Calculated properties

Experiment gives ZrSi (Cmcm) a volume of 17.49 Å³/atom (diffraction). According to DFT (PBEsol), ZrSi (P21/m, #11) (remark: doubtful: it relaxed to a cell whose proportions differ from the given one's by over 8%) has a volume per atom of 17.2 Å³ per atom.

At the DFT (PBEsol) level, AgGaCl3Br (P1, #1) (ε_[100] = -2%, uniaxial) shows a volume per atom of 29.3 Å³ per atom.

At the DFT (PBEsol) level, InGa2Al3Sb6 (P3m1, #156) shows a volume per atom of 29.8 Å³ per atom.

At the hybrid DFT (HSE06) level, SrSe2 (C2/c, #15) shows a volume per atom of 29.5 Å³ per atom.